DFT results

According to r²SCAN, the (111) face of CoFeB (P4/mbm) has a work function of 4.4 eV.
According to r²SCAN, the (100) face of GaPd2Si (P2_1) has a surface energy of 0.9 J/m².
At the r²SCANh level, SrGeP2 (P4_12_12) shows a calculated least direct gap of 1.76 eV, a calculated band gap with spin-orbit coupling of 1.71 eV, a density of 3.84 g/cm³ and an energy above competing phases of 32 meV/atom.
According to r²SCAN, interstitial He in LuNb3O6 (P-62m) has a change of the cell's net moment with one He atom added of 0.00 μB.
According to r²SCAN, Ac3O6B (Cmc2_1) has a shear modulus of 24 GPa and a Young's modulus of 65 GPa.
According to DD-RSH-CAM, MgS2O7 (Pa-3) has a calculated excess of the least direct gap over the band gap by DD-RSH-CAM of 0.01 eV.
At the r²SCAN level, ZrCd2SiN4 (Pc) shows a volume of 14 Å³ per atom.
At the derived from a search for surface states (r²SCAN) level, GaInTe3 (Cc) shows a share of the crystal's semilocal gap that the face keeps of 80 %.
In experiments on Al3ScC3 (P63/mmc), the volume is 11.68 Å³/atom (diffraction). According to r²SCANh, Al3ScC3 (P6_3/mmc) has a volume of 12 Å³ per atom.
According to a search for surface states (r²SCAN+rVV10), MgCuAgSiTe4 (I-4) (face: (1 0 2)) has a calculated part of the gap that surface states fill of 0.52 eV, a calculated reach of filled surface states into the gap of 0.17 eV and a calculated reach of empty surface states into the gap of 0.35 eV.
According to r²SCAN, the (150) surface of PtAl3 (Cmcm) (remark: perhaps lowered by a distortion) has a surface energy of 1.3 J/m².
According to r²SCAN+U, Mn8Ca7Si17O48 (P1) (remark: the magnetic order is undecided) has a largest atomic moment of 4.24 μB, a magnetisation of 0.12 T and a lead of parallel spins over the best other order of -10 meV per magnetic atom.
At the r²SCAN+rVV10 level, CsK3Si2As4 (Pmma) shows a density of 3.01 g/cm³, an energy above competing phases of 119 meV/atom and a cohesive energy of 3.02 eV/atom.
According to r²SCAN+rVV10, CuCaP (P6_3/mmc) has a formation energy of -1.0 eV per atom.
At the r²SCAN level, Mg15CaGe16AsN31 (P1) shows a shear modulus of 84 GPa and a Young's modulus of 213 GPa.
According to r²SCAN, CsTa16C8P4Se8 (P-6m2) has a shear modulus of 32 GPa and a Young's modulus of 82 GPa.